Computed values

Calculations on Lu2CdTe4 in Fd-3m, No. 227 with mBJ yield a theoretical difference between the lowest direct gap and the fundamental band gap in mBJ of 0.00 eV.
Experimentally, BaGa4 (I4/mmm) has a volume of 22.48 Å³/atom (diffraction). With DFT (r2SCAN), we obtain for BaGa4 in I4/mmm, No. 139 a V/N of 22.4 Å³/atom.
With r²SCAN, for one domain at 0 K, we obtain for KMg(CO3)F in P-6 an unsigned longitudinal piezoelectric modulus d in the c direction of 0.0 pC/N.
With DFT (r2SCAN), we obtain for Ga2Al7 in Cmmm, No. 65 a V/N of 16.3 Å³/atom.
Calculations on MoPtGe in Pnma, No. 62 with DFT (r2SCAN) yield a V/N of 15.2 Å³/atom.
Calculations on ThCr2Si2-type SrCo2Si2 in I4/mmm with DFT (r2SCAN) yield a phonon-limited resistivity at 300 K along the most conductive direction (r2SCAN) of 12.13 μΩ-cm, a resistivity ratio of the least conductive to the most conductive direction at the r2SCAN level of 1.45, a Ziman resistivity ρe-ph at T = 77 K (r²SCAN) of 2.02 μΩ-cm, a phonon-limited (1/ρ)(dρ/dT) at T = 300 K from r2SCAN of 0.385 % per K, a Drude momentum relaxation time at T = 300 K calculated with r²SCAN of 23.4 fs and an intraband plasma energy at the r2SCAN level of 3.70 eV.
With r²SCAN+rVV10, we obtain for Ta3Au7Cd6 in P4/mmm, No. 123 a lowest intraband plasma frequency over all polarization directions of 2.63 eV, an ωp (maximum over directions) of 6.26 eV, an rms group velocity of electrons at the Fermi energy of 7.84 10⁵ m/s, a ρλ product of 14.4 10⁻¹⁶ Ω m², a resistivity–mean free path product along the most favorable axis of 10.6 10⁻¹⁶ Ω m² and a (ρλ)_max (worst axis) of 50.1 10⁻¹⁶ Ω m².
Calculations on ScMgSi in P-62m, No. 189 with DFT (r2SCAN) yield a mass density of 2.81 g cm⁻³, a ΔE vs. competing phases of 113 meV per atom, a cohesive energy (E_coh) of 3.94 eV/atom and a density of states at the Fermi level of 0.47 per eV per atom.
With r²SCAN+rVV10, we obtain for PdRhO2 in R-3m a mass density of 8.42 g cm⁻³, a ΔE vs. competing phases of -11 meV per atom, a cohesive energy (E_coh) of 4.75 eV/atom and a density of states at the Fermi level of 0.14 per eV per atom.
Calculations on YSeF in P4/nmm, No. 129 with DFT (r2SCAN) yield a formation energy of -3.19 eV/atom.
As measured, Hf2Si (I4/mcm) has a density of 11.7 g/cm³ (tetragonal, calculated from lattice constants). Calculations on Hf2Si in I4/mcm, No. 140 with DFT (r2SCAN) yield a mass density of 11.51 g cm⁻³, a ΔE vs. competing phases of -75 meV per atom, a cohesive energy (E_coh) of 6.59 eV/atom and a density of states at the Fermi level of 0.38 per eV per atom.
Calculations on D022 VNi3 in I4/mmm, No. 139 with DFT (PBEsol) yield a 300 K nanowire resistivity for a square cross section 8 nm on a side of 26.6 μΩ-cm.